First-principles data

| Formula | Symmetry | Case | Functional | Remark | Result | lab value |
|---|---|---|---|---|---|---|
| MgPb3 | Pm-3m | - | DFT-PBE | - | average volume per atom 29.3 Å^3/atom | - |
| L12 FeNi3 | Pm-3m | - | EAM (force field) | - | average volume per atom 11.1 Å^3/atom | volume 11.14 Å³/atom (diffraction) |
| CaGeH4 | P-6m2 | - | PET-MAD-S 1.6 (machine-learned potential) | doubtful: it relaxed to a cell whose proportions differ from the given one's by over 8% | formation enthalpy 0.17 eV/atom | - |
| CuPt-ordered InAlP2 | - | 2 GPa | WC | - | calculated direct gap Eg,dir 1.662 eV | Al0.5In0.5P (alloy, F-43m): smallest direct gap 2.69 eV (film, 5 K) |
| HfZr3S8 | I-42m | - | HSE06@PBE | - | calculated VBM–CBM gap 2.05 eV | - |
| hexagonal gallium phosphide | - | -0.8% isotropic strain within the (10-10) plane | PBE0@PBE | - | calculated VBM–CBM gap 2.63 eV | GaP (wurtzite, P63mc): band gap 2.13 eV (nanostructure, 4 K) |
| Mg4TiSnO8 | F-43m | +4.5% shear strain between [110] and [001] | DFT-r2SCAN | - | ⟨dNN⟩ 1.944 Å; minimum distance from Mg to its nearest neighbors 2.041 Å; d_max from Mg to its first coordination shell 2.116 Å | - |
| InGaBi2 | R3m | -0.8% biaxial strain in the (0001) plane | PET-MAD-S 1.6 (machine-learned potential) | - | average volume per atom 34.9 Å^3/atom | - |
| Au8S | F-43m | - | DFT (LDA) | doubtful: it includes the strain energy of another functional's geometry | formation enthalpy 0.36 eV/atom | - |
| KRbH2 | P4/mmm | - | DFT-PBEsol | - | c13 -2.74 GPa; c33 54.43 GPa; c44 5.43 GPa; Poisson's ratio (Voigt–Reuss–Hill average) 0.210; longitudinal sound velocity vl (polycrystalline) 3.492 km/s; transverse elastic wave velocity in the polycrystal 2.115 km/s | - |
| H2ZnSO5 | P-1 | -3.6% isotropic strain within the (100) plane | HSE06@PBE | - | calculated direct gap Eg,dir 6.838 eV | - |
| Hf2CoNi3Si4 | C222 | +0.75% isotropic strain within the (001) plane | DFT-PBE | - | d_max from Ni to its first coordination shell 2.278 Å; lattice strain Δd/d0 of the (001) planes -0.605 % | - |